[PBEsol] AgCdCO3H in P-6m2, hexagonal: theoretical direct gap Eg,dir = 2.081 eV
[DD-r2SCANH] C6Cl2N2S4 in P2_1/c, monoclinic, at p = 6 GPa: theoretical direct gap Eg,dir = 1.216 eV
[DD-r2SCANH] C3Cl3N3 in C2/c, monoclinic, at p = 8 GPa: theoretical direct gap Eg,dir = 5.964 eV
[HSE06+D3(BJ)] C6Cl4S4 in P2_1/c, monoclinic, uniaxial strain ∥ [001]: +1.2%: theoretical direct gap Eg,dir = 2.027 eV, harmonic mean of the directional hole effective masses = 2.606 m_0, strain-induced change in total energy = -0.060 meV per atom, tension-positive uniaxial stress = 0.028 GPa
[HSE06] Mg2HgZnS4 in R3m, rhombohedral: theoretical direct gap Eg,dir = 2.097 eV
[r²SCAN] CuNbS3 in C2/m, monoclinic: theoretical direct gap Eg,dir = 0.471 eV
[DD-r2SCANH] C5H10N2O5 in C2/c, monoclinic, at p = 1.5 GPa: theoretical direct gap Eg,dir = 8.829 eV
[B3LYP] Ag2SiO3 in P2_12_12_1, orthorhombic, (001)-plane biaxial strain: +1.5%: theoretical direct gap Eg,dir = 2.471 eV
[r2SCAN+rVV10] AlPO4 in P6422, +1% biaxial strain in the (0001) plane: theoretical direct gap Eg,dir = 6.134 eV
[LDA] cubic Cs2AgBiBr6: theoretical direct gap Eg,dir = 2.145 eV; vs expt.: Cs2AgBiBr6 (Fm-3m): smallest direct gap = 2.5 eV (film, optical absorption)
[HSE06] K2LiAg3V2O8 in P-4, tetragonal, (001)-plane biaxial strain: +2%: theoretical direct gap Eg,dir = 3.041 eV
[HSE06+D3] C6H12N2O8 in P-1, triclinic, at p = 6 GPa: theoretical direct gap Eg,dir = 5.290 eV, harmonic mean of the directional hole effective masses = 2.663 m_0
[DD-RSH-CAM] CS2 in P4_2/mnm, tetragonal: theoretical direct gap Eg,dir = 5.150 eV
[HSE06+D3] C7H4F2Se in P2_1/m, monoclinic, at p = 0.5 GPa: theoretical direct gap Eg,dir = 2.116 eV
[HSE06@PBE] Ga4Se3S in Cm, monoclinic: theoretical direct gap Eg,dir = 1.895 eV
[HSE06] Mg8SSe7 in P3m1, trigonal, (0001)-plane biaxial strain: -4.5%: theoretical direct gap Eg,dir = 3.583 eV, strain-induced change in total energy = 30.28 meV per atom, average in-plane stress (σxx + σyy)/2 (tensile > 0) = -4.343 GPa
[HSE06] CdHg3Mg4S2Se6 in Cm, -2% uniaxial strain along [010]: theoretical direct gap Eg,dir = 1.161 eV, strain-induced change in total energy = 1.724 meV per atom, tension-positive uniaxial stress = -0.980 GPa
[WC] Si3CO8 in C2, monoclinic: theoretical direct gap Eg,dir = 6.713 eV
[LDA] C10H6S2 in P-1, triclinic, at p = 0.5 GPa: theoretical direct gap Eg,dir = 2.461 eV
[HISS] CH3N3O2Se in P-1, triclinic: theoretical direct gap Eg,dir = 5.890 eV
[r²SCAN] 4H-Ge in P63/mmc: theoretical direct gap Eg,dir = 0.246 eV
[rVV10] CSe2 in Pnma, orthorhombic: theoretical direct gap Eg,dir = 1.915 eV
[HSE06] InGa2Al3N6 in Amm2, orthorhombic: theoretical direct gap Eg,dir = 2.805 eV
[HSE06+D3(BJ)] C7H9NO2S in P1, triclinic, (100)-plane biaxial strain: -0.75%: theoretical direct gap Eg,dir = 5.132 eV